Mg₄IrAuIn₂ (P6̄m2, hexagonal); DFT-PBEsol; volume 20 Å^3/atom
Ga₄NP₂As (Pmm2, orthorhombic); SevenNet-l3i5 (machine-learned potential); volume 19 Å^3/atom
Ru2FeAl (Fm-3m), spins parallel; DFT-r2SCAN; volume 13 Å^3/atom
Zn2SeTe (R3m), R3m order with 25% unlike pairs; DFT-r2SCAN; volume 26 Å^3/atom
Ba2MgUO6 (Fm-3m); CHGNet 0.3.0 (machine-learned potential); volume 15 Å^3/atom
UCuAs2 (P4/nmm); DFT-r2SCAN; volume 19 Å^3/atom
CrTi₃P₄ (P2/m, monoclinic); PET-OMat-S (machine-learned potential) (remark: not the ground state); volume 15 Å^3/atom
cobalt (Fm3̄m, cubic), [001] axis strained uniaxially by -3%; PET-OMat-S (machine-learned potential); volume 11 Å^3/atom [experiment: unstrained Co (Fm-3m): volume = 11.13 Å³/atom (diffraction)]
PbHgSe2 (P3m1); revTPSS; volume 30 Å^3/atom
LuInSe₂ (R3m, rhombohedral); DFT-r2SCAN; volume 28 Å^3/atom
AgBi2F8 (C2/m), at 10 GPa; DFT-PBEsol; volume 12 Å^3/atom
InS (P63/mmc); rev-vdW-DF2; volume 27 Å^3/atom [experiment: InS (Pnnm): volume = 23.29 Å³/atom (diffraction)]